Simulation summary

barium diazenide in I4/mmm, No. 139; PET-OMAD-S (machine-learned potential); average volume per atom: 17.9 Å3/atom; vs observed: BaN2 (C2/c): volume 18.39 Å³/atom (295 K, diffraction)
yttrium scandium indium nitride YSc2In2N5 in I4/mmm, No. 139; PBEsol; elastic Debye temperature θD: 615.8 K
Al4P2AsSb in R3m, +1.5% biaxial strain in the (0001) plane; r2SCAN; lowest zone-center optical phonon frequency (negative if imaginary): 56.73 1/cm; average κL at 300 K: 30.26 W/m·K; κ_lat ⊥ c at 300 K: 38.44 W/m·K; average lattice thermal conductivity of the isotopically pure crystal at 300 K: 30.53 W/m·K
LaAlSb2S6 in R3m; SCAN; directionally averaged hole effective mass (harmonic mean): 2.102 m_0